Computed values

With optPBE-vdW, we obtain for MnGaAl3 [Imma] ((001) biaxial strain, ε = +1.5%) a magnetization M of 0.12 Bohr magnetons per atom.
With r²SCANh, we obtain for Pb2CdBeS4 [P3m1] (at the lattice parameters of Pb2CdBeSe4) a computed lowest direct band-gap energy E_dir of 1.954 eV.
Calculations on Zn2V3MnO8 [R-3m] with r²SCAN yield an electronic DOS in a window of about ±0.4 eV centered on the Fermi energy of 0.434 states/eV per atom, a DOS spin polarization near E_F of 99.65 % and a maximum atom-resolved spin moment of 3.836 μ_B.
With TPSS, we obtain for K2TaNbO6 [Fm-3m] (remark: doubtful: it includes the strain energy of another functional's geometry) a structural energy difference relative to the Cm form of 1.37 meV/atom.
Calculations on UPO [P4/nmm] with r²SCAN (remark: doubtful) yield a K_0 of 127 GPa.
With SevenNet-l3i5 (machine-learned potential), we obtain for ZnPb3S3Se [R3m] a V/N of 25.9 A^3/atom.
With r²SCAN, we obtain for Ta3Ru3AgAl [Pmm2] (at the lattice parameters of Mo3Ru3AgAl) a Debye temperature from elastic wave velocities of 366.2 K.
Calculations on Mn3Fe4 [I4/mmm] with GGA-PBEsol yield an a-axis lattice constant of 2.763 Å, a lattice parameter c of 19.64 Å, a D_calc of 8.598 g/cm^3 and an average nearest-neighbor distance of 2.393 Å.
Calculations on Rh4PdNi [Amm2] with MACE-MPA-0 (machine-learned potential) yield a K_0 of 223 GPa.
Calculations on In2BPAs2 [Imm2] with SevenNet-l3i5 (machine-learned potential) yield a K_0 of 38 GPa.
Calculations on NbRuIrCu [Pmmm] ((001) biaxial strain, ε = -1.2%) with rMGGAC yield a computed bandgap of 0.00 eV.
Calculations on GaSeS [Pmna] with PET-MAD-S 1.6 (machine-learned potential) yield a V/N of 24.1 A^3/atom.
Calculations on Sr2RhFeGe2 [P-4m2] with GAM yield an electronic DOS in a window of about ±0.2 eV centered on the Fermi energy of 0.782 states/eV per atom.
Calculations on MnCrB8 [P2/m] with GGA-PBEsol yield a V/N of 7.2 A^3/atom.
Calculations on Au4MnTe4 [I-42m] with HSE yield a computed bandgap of 0.00 eV.
Calculations on C28H16S2 [P21/c] (P = 1.5 GPa) with rVV10 yield a V/N of 9.2 A^3/atom. When C28H16S2 (P21/c) at ambient pressure is measured, the volume is 10.14 Å³/atom (113 K, diffraction).